DFT results

Calculations on rhombohedral ordered PbS0.5Se0.5 (space group R-3m) (at p = 2 GPa) with r2SCAN+rVV10 yield a theoretical smallest direct gap of 0.577 eV. Experiment gives PbS0.5Se0.5 (alloy, Fm-3m) at ambient pressure a band gap of 0.33 eV (300 K). With r2SCAN+SOC, we obtain for SnGeSi3 (space group R3m) (remark: doubtful: the gap is so narrow that the bands may be crossed or inverted) a theoretical smallest direct gap of 0.135 eV.